DFT results

Compound & Space group & Case & Theory & Remark & Highest optical phonon frequency at Γ [cm-1] & measured \\
\hline
zirconium sulfide Zr$_2$S & P6$_3$/mmc & -1.5% uniaxial strain along [0001] & HSEsol & without LO-TO splitting & 349 & - \\
strontium silver silicide SrAgSi$_3$ & I4mm & +2.4% biaxial strain in the (110) plane & GGA-PBEsol & without LO-TO splitting & 343 & - \\
Ruddlesden-Popper distrontium titanate & I4/mmm & +1.2% shear strain between [110] and [001] & GGA-PBEsol & without LO-TO splitting & 558 & unstrained Sr2TiO4 (I4/mmm): highest zone-centre phonon = 578 cm⁻¹ (powder, Raman) \\
strontium tin nitride SrSn$_2$N$_2$ & R-3m & - & DFT-LDA & doubtful: it relaxed to a cell whose proportions differ from the given one's by over 8%; without LO-TO splitting & 502 & - \\
Sr-Eu-Ca-Mg compound Sr$_2$EuCaMg$_2$ & I4/mmm & - & MACE-MPA-0 (machine-learned potential) & not the ground state; without LO-TO splitting & 158 & - \\
β-tellurium(VI) oxide & - & - & PET-OMAD-S (machine-learned potential) & without LO-TO splitting & 730 & - \\
Zr$_4$GaSiC$_2$ & P-6m2 & - & HSE03 & without LO-TO splitting & 575 & - \\
Zn$_2$CdHgS$_3$Se & Amm2 & +1.5% biaxial strain in the (100) plane & PET-OMat-S (machine-learned potential) & without LO-TO splitting & 274 & - \\
barium magnesium nitride BaMg$_2$N$_2$ & P-3m1 & - & GGA-PBEsol & without LO-TO splitting & 475 & - \\
burnt lime (CaO) & - & +1.6% uniaxial strain along [110], other dimensions held & r²SCAN & without LO-TO splitting & 286 & unstrained CaO (Fm-3m): highest zone-centre phonon = 311 cm⁻¹ \\
hexagonal MnCoGe & P6$_3$/mmc & +1.6% biaxial strain in the (10-10) plane & GGA-PBEsol & without LO-TO splitting & 300 & - \\
ordered Hf$_{0.5}$Zr$_{0.5}$Re$_2$ & F-43m & - & HSE & without LO-TO splitting & 253 & - \\
Rh-Ag compound RhAg & Pm-3m & - & HSE & without LO-TO splitting & 201 & - \\
Hg$_3$SbS$_4$ & P-43m & - & HSE & without LO-TO splitting & 216 & - \\
vacancy-ordered double perovskite caesium hexachlorogermanate & - & - & GGA-PBEsol & without LO-TO splitting & 295 & - \\
AlB2-type hafnium diboride & P6/mmm & -1.5% uniaxial strain along [11-20] & rev-vdW-DF2 & without LO-TO splitting & 849 & - \\
PbSi$_2$CGe$_2$ & Imm2 & on the lattice of SnSi2CGe2 & GGA-PBEsol & without LO-TO splitting & 531 & - \\
HfZr$_2$SiC$_4$ & P3m1 & -0.75% biaxial strain in the (11-20) plane & GGA-PBEsol & without LO-TO splitting & 758 & - \\
Ir4Ni & R-3m & -1% biaxial strain in the (0001) plane & r²SCAN & without LO-TO splitting & 262 & - \\
PO$_2$ & C2 & - & HSE06+D3(BJ) & without LO-TO splitting & 1016 & - \\
Sn$_2$PbGeSe$_8$ & P2/m & - & rVV10 & without LO-TO splitting & 182 & - \\
InGaPAs & P3m1 & - & r²SCAN & without LO-TO splitting & 342 & - \\
cubic perovskite CsYbCl$_3$ & Pm-3m & +2.4% uniaxial strain along [110] & SG4 & without LO-TO splitting & 234 & - \\
yttrium scandium oxide Y$_3$ScO$_6$ & R-3 & +1% uniaxial strain along [11-20] & GGA-PBEsol & without LO-TO splitting & 623 & - \\
TaRhGe & F-43m & - & GGA-PBEsol & without LO-TO splitting & 242 & - \\
potassium indium oxide KInO$_2$ & P6$_3$/mmc & +2% biaxial strain in the (11-20) plane & r2SCAN+D4 & without LO-TO splitting & 509 & - \\
dinickel germanide (Ni$_2$Ge) & P6$_3$/mmc & -1% biaxial strain in the (0001) plane & DFT-LDA & without LO-TO splitting & 324 & - \\
NiAs-type scandium monotelluride & P6$_3$/mmc & - & GGA-PBEsol & without LO-TO splitting & 229 & - \\
niobium selenide Nb$_3$Se$_2$ & I4/mmm & - & r2SCAN+rVV10 & without LO-TO splitting & 290 & - \\
BaAgSbSe3 & P21/m & - & GGA-PBEsol & without LO-TO splitting & 168 & - \\
Sc-Ag-Al compound ScAg$_4$Al & F-43m & - & HSE & without LO-TO splitting & 277 & - \\
KNa$_4$CuO$_2$Se & P4/mmm & - & r²SCAN & without LO-TO splitting & 661 & - \\